Simulation summary

r2SCAN+rVV10 predicts that NaLaGeI₆ in P312, #149 has a volume per atom of 40.1 Å³/atom.
r2SCAN predicts that technetium trioxide in P4/nmm, #129 has a volume per atom of 13.1 Å³/atom.
r2SCAN gives MgNb₂O₄ in C2/m, #12 a volume per atom of 11.3 Å³/atom.
HSE06 gives BiCuTe₂ in R3̄m, #166 a volume per atom of 27.0 Å³/atom.
r2SCAN+rVV10 predicts that Li₅Hg₂Bi₅ in I4mm, #107 has a volume per atom of 23.8 Å³/atom.
r2SCAN predicts that SrSmNiO4 in I4mm has a volume per atom of 12.4 Å³/atom.
r2SCAN predicts that SrCu₂GeS₄ in I222, #23 has a volume per atom of 21.0 Å³/atom. Experiment gives SrCu2GeS4 (P32) a volume of 20.81 Å³/atom (diffraction).
r2SCAN+rVV10 predicts that CsBrF₂ in P4/mmm, #123 has a volume per atom of 25.6 Å³/atom.